{"formula": "CaCSe3", "sg": "R-3c", "xc": "DFT-PBEsol", "CBM effective mass [m_e]": 0.77}
{"formula": "ScNi2Si2", "sg": "I4/mmm", "xc": "WC", "DOS near EF (about ±0.2 eV) [states/eV per atom]": 0.701}
{"formula": "BeCdTe3Zn", "sg": "P3m1", "xc": "DFT-PBEsol", "min. optical phonon freq. at Γ (imag. as negative) [1/cm]": 30.85}
{"formula": "antifluorite Na2Se", "xc": "DFT (LDA)", "volume [Å3/atom]": 24.4, "experiment": "volume = 26.31 Å³/atom (diffraction)"}